Task: estimate the DFT-PBE result for ordered Ba0.5Sr0.5 (space group Pm-3m).
Answer: cell volume per atom 58.8 Å^3/atom

Q: What does PET-OMAD-S (machine-learned potential) give for Si-I?
A: The cell volume per atom is 20.1 Å^3/atom.
In experiments on it, the volume is 20.02 Å³/atom (300 K, diffraction).

Q: What does DFT (r2SCAN) give for SnPbSi2Ge4 (space group I-4)?
A: The cell volume per atom is 25.2 Å^3/atom.

Q: What does SevenNet-l3i5+D3(BJ) (machine-learned potential) give for LaCuOSe (space group P4/nmm)?
A: The cell volume per atom is 17.5 Å^3/atom.
Experiment gives LaCuOSe (P4/nmm) a volume of 18.19 Å³/atom (diffraction).

Task: estimate the DFT-PBEsol result for Cu6Te2SSe3 (space group P3m1).
Answer: cell volume per atom 20.1 Å^3/atom

Task: estimate the SevenNet-l3i5+D3(BJ) (machine-learned potential) result for matlockite-type SrFCl (space group P4/nmm).
Answer: cell volume per atom 19.8 Å^3/atom
As measured, it has a volume of 19.74 Å³/atom (diffraction).

Q: What does SevenNet-l3i5+D3(BJ) (machine-learned potential) give for M-YTaO4 (space group C2/c)?
A: The cell volume per atom is 12.4 Å^3/atom.
When YTaO4 (P2/c) is measured, the volume is 12.25 Å³/atom (diffraction).

Q: What does rVV10 give for MnNiCl2Br2 (space group C2/m)?
A: The cell volume per atom is 23.6 Å^3/atom.

Task: estimate the DFT-PBEsol result for ordered Zr0.5Ti0.5S2 (space group Cmmm).
Answer: cell volume per atom 20.8 Å^3/atom

Task: estimate the DFT-PBEsol result for ordered In0.8Al0.2P0.2As0.8 (space group Imm2).
Answer: cell volume per atom 26.4 Å^3/atom

Task: estimate the PET-OMAD-S+D3(BJ) (machine-learned potential) result for TiO2 (space group P3221).
Answer: cell volume per atom 16.8 Å^3/atom
In the lab, TiO2 (P42/mnm) shows a volume of 10.39 Å³/atom (300 K, diffraction).

Q: What does DFT-PBEsol give for high quartz (SiO2)?
A: The cell volume per atom is 13.9 Å^3/atom.
In the lab, it shows a volume of 13.23 Å³/atom (diffraction).

Q: What does DFT-PBE give for ordered Zr0.5Ti0.5GeSi (space group F222)?
A: The cell volume per atom is 16.4 Å^3/atom.

Task: estimate the MACE-MPA-0+D3(BJ) (machine-learned potential) result for ordered CdTe0.75S0.25 (space group P-43m).
Answer: cell volume per atom 32.2 Å^3/atom

Q: What does PET-OMat-S (machine-learned potential) give for ordered YIn0.5Ga4.5N6 (space group P1)?
A: The cell volume per atom is 13.1 Å^3/atom.

Q: What does DFT-PBEsol give for CsCl-type SmCd (space group Pm-3m)?
A: The cell volume per atom is 27.7 Å^3/atom.
Experiment gives it a volume of 26.81 Å³/atom (diffraction).